DFT results

At the rSCAN level, the (110) facet of ZrNbCN (P4/mmm) (6.9 Å thin film) shows a work function φ of 2.97 eV. According to DFT-LDA, the (110) surface of L10 NiPt (P4/mmm) (9.6 Å film) has a work function φ of 5.68 eV. At the DFT (PBE) level, the (010) facet of RuNiGe$_{2}$ (Pmn2$_{1}$) (5.7 Å thin film) shows a work function φ of 4.62 eV. According to PBEsol+D3, a (110)-oriented slab of BeAlB (roughly 9 angstroms thick) has a work function φ of 4.60 eV. At the rVV10 level, a (001) film of TaSi2 (about 8 Å thick, with Ge for the outermost Si) shows a work function φ of 4.50 eV. According to WC, the (100) surface of FeCoB2 (Pmn21) (9.0 Å film) has a work function φ of 4.94 eV. As measured, the (0001) surface of Mg (P63/mmc) has a work function of 3.84 eV (hcp, (0001) face). According to PBE+D3(BJ), the (0001) facet of α-Mg (20.6 Å thin film) has a work function φ of 3.69 eV. According to r2SCAN meta-GGA, the (11$\bar{2}$0) facet of NbMoN$_{2}$ (P$\bar{6}$m2) (8.7 Å thin film) has a work function φ of 4.23 eV. At the DFT (PBE) level, the (100) surface of Hf3ZrN4 (Imm2) (7.9 Å film) shows a work function φ of 3.93 eV. According to DFT-LDA, the (010) surface of NiSb2 (Pnnm) (15.7 Å film) has a work function φ of 4.69 eV. At the BLYP level, the (10$\bar{1}$0) facet of VNbC$_{2}$ (R$\bar{3}$m) (5.3 Å thin film) shows a work function φ of 3.67 eV. According to DFT (PBE), the (100) facet of MoSiO$_{4}$ (Cmmm) (12.7 Å thin film) (remark: doubtful) has a work function φ of 6.00 eV. Experimentally, MoN (phase not stated) has a work function of 5.33 eV (capacitor top electrode material). At the r2SCAN meta-GGA level, the (10$\bar{1}$0) facet of MoN (P6$_{3}$/mmc) (4.9 Å thin film) shows a work function φ of 4.49 eV. At the DFT-LDA level, the (10$\bar{1}$0) facet of ZrS (P6$_{3}$/mmc) (11.6 Å thin film) shows a work function φ of 4.09 eV. At the SCAN level, Sb substituting for Sn in a sheet of TiSn2S6 (1 in 6) shows a work function φ of 6.12 eV. According to PBEsol+SOC, the (11$\bar{2}$0) facet of SrAlGe (P$\bar{6}$m2) (6.4 Å thin film) (remark: doubtful) has a work function φ of 3.55 eV.